Simulation summary

Calculations on Rb2S (Pnma) with LDA yield a formation enthalpy of -1.13 eV/atom. As measured, Rb2S (Fm-3m) has a formation enthalpy of -362 kJ/mol (298 K, thermochemical tables).
Calculations on SnSiS2Se2 (P2/m) with HSE06@PBE yield a calculated energy band gap of 1.19 eV.
Calculations on A-type Lu₂O₃ ((0001) plane strained biaxially by +0.75%) with PET-OMat-S (machine-learned potential) yield an average volume per atom of 12.7 A^3/atom. As measured, unstrained Lu2O3 (I213) has a volume of 13.94 Å³/atom (diffraction).
With PBEsol+D3, we obtain for ordered InSe₀.₂₅S₀.₇₅ (P1, no. 1) a directional harmonic mean hole mass ⟨1/mh*⟩⁻¹ of 0.343 m0.
With PBEsol, we obtain for BaSrTi₂O₆ (Amm2, no. 38) a calculated energy band gap of 1.81 eV. When Ba0.5Sr0.5TiO3 (alloy, Pm-3m) is measured, the optical gap is 3.05 eV (film, spin-coated at 5500 rpm on Si, annealed at 850 C, Tauc plot from reflectance).
Calculations on ordered Sc₀.₅Al₀.₅N (P4/mmm, no. 123) with PBE yield an average volume per atom of 10.2 A^3/atom.
Calculations on YRe₂SiC (Cmcm, no. 63) (-0.75% [100] uniaxial strain) with PBEsol yield a largest C–ligand distance in the first coordination shell of 1.931 angstrom and an average Poisson strain of 0.246 %.
Calculations on Fe₂IrPd (P4/mmm, no. 123) ((001) plane strained biaxially by -0.8%) with revPBE yield a net magnetic moment μ of 0.00 Bohr magnetons per atom.
Calculations on a 2D form of CoNiBr₄ (under an in-plane biaxial strain of +0.75%) with PBE yield an E_vac − E_CBM of 5.61 eV.
With SevenNet-0 (machine-learned potential), we obtain for MnSe (R-3m, no. 166) ((11-20) plane strained biaxially by +1%) a highest Gamma-point phonon wavenumber of the calculated cell of 193.3 cm^-1, a total energy per atom referenced to zero strain of 1.643 meV atom⁻¹ and a mean in-plane normal stress in the tension-positive convention of 1.300 GPa.
Calculations on Ru₄HfTiSi₄ (P4/mmm, no. 123) with PET-OMat-S (machine-learned potential) yield a minimum optical phonon frequency ω_min at the Γ point (imaginary modes negative) of 50.75 cm^-1.
With HSE06, we obtain for ordered MoSe₁.₂₅S₀.₇₅ (Cm, no. 8) a calculated energy band gap of 1.41 eV.
With PBE, we obtain for Cu₃NiSb₃As₅ (Pm, no. 6) a density of 6.912 g cm⁻³, an avg. NN distance rNN of 2.485 angstrom, a length of lattice vector a of 4.995 angstrom, a unit-cell parameter b of 3.871 angstrom, a c-axis length of 12.30 angstrom and a conventional unit cell angle β of 91.44 deg.
Calculations on wurtzite SiGe (P63mc) (-1.2% uniaxial strain along [11-20]) with PBEsol yield a minimum optical phonon frequency ω_min at the Γ point (imaginary modes negative) of 65.04 cm^-1.
Calculations on a 2D form of TiSe₂ with LDA (VWN)+SOC yield a calculated energy band gap of 0.00 eV.
With SevenNet-0+D3(BJ) (machine-learned potential), we obtain for zinc-blende MgS an average volume per atom of 22.2 A^3/atom. In experiments on MgS (Fm-3m), the volume is 17.61 Å³/atom (diffraction).